cubic spinel zinc gallate by HSE06+D3 → calculated minimum direct band gap 4.76 eV
BaSnS2 in P21/c, on the r2SCAN+rVV10 structure by QSGW → calculated energy band gap 3.1 eV; vs lab value: band gap 2.4 eV (monoclinic)
SnSr2S3F2 in Pnma by rev-vdW-DF2 → a 5.937 Å, cell length b 18.949 Å, unit-cell edge length c 5.924 Å; vs lab value: a = 5.936, b = 18.842, c = 5.949 Å (diffraction, on the paper's own axes)
C40 vanadium disilicide in P6_422 by vdW-DF-cx → a 4.541 Å, unit-cell edge length c 6.344 Å; vs lab value: a = 4.571, c = 6.372 Å
Heusler GaMnRu2 by PBE+D3 → atomic volume 13 Å3/atom
cesium hexafluorohafnate in P-3m1 by r2SCAN+D3 (remark: the highest polar mode's) → transverse optical phonon frequency at the Γ point 472 cm-1
NaCl-type indium monotelluride by r2SCAN+D3 (remark: the same as without the splitting, since it is a metal in r²SCAN+D3) → highest Γ-point phonon frequency including LO-TO splitting 88.1 cm-1
zinc antimonate in P4_2/mnm by r2SCAN+rVV10 → E_form -1.7 eV/atom